Simulation summary

ordered Mg$_{0.4}$Cd$_{0.6}$Te (C2, no. 5) was studied in PBEsol, where its V/N equals 33.9 Å3/atom.

Ba2 O6 Sn1 Ti1 (Fm-3m, no. 225) was studied in AM05+U, where its V/N equals 13.4 Å3/atom.

Within rigid-ion Morse (force field), delafossite CuAlO2 (R-3m) is found to have a V/N of 9.8 Å3/atom. When it is measured, the volume is 10.04 Å³/atom (diffraction).

Within PBEsol, La2 O3 (Pnma, no. 62) is found to have a V/N of 15.4 Å3/atom. Experimentally, La2 O3 (Ia-3) has a volume of 18.62 Å³/atom (diffraction).

Al3 Cd2 Mg1 Sc2 (Immm, no. 71) was studied in PBEsol, where its V/N equals 18.9 Å3/atom.

Within r2SCAN, Fr4HgP2 (C2/m) is found to have a V/N of 47.4 Å3/atom.

Within MACE-MPA-0 (machine-learned potential), Ba1 O2 Zn1 (P3$_{1}$21, no. 152) is found to have a V/N of 17.6 Å3/atom. Experimentally, it has a volume of 17.00 Å³/atom (diffraction).

Within r2SCAN, A15 Ta$_{3}$Sn is found to have a V/N of 18.6 Å3/atom. Experimentally, it has a volume of 18.36 Å³/atom (diffraction).

Within HSE06, C2 Hf1 Mo1 N1 Ti1 (Imm2, no. 44) is found to have a V/N of 10.7 Å3/atom.

Cl2 Fr1 K1 (R-3m, no. 166) was studied in HSE06, where its V/N equals 38.7 Å3/atom.

Within EAM (force field), Au2 Pt1 (P-3m1, no. 164) is found to have a V/N of 17.6 Å3/atom.

Ni2 Ti3 Zn1 (P4/mmm, no. 123) was studied in r2SCAN, where its V/N equals 14.0 Å3/atom.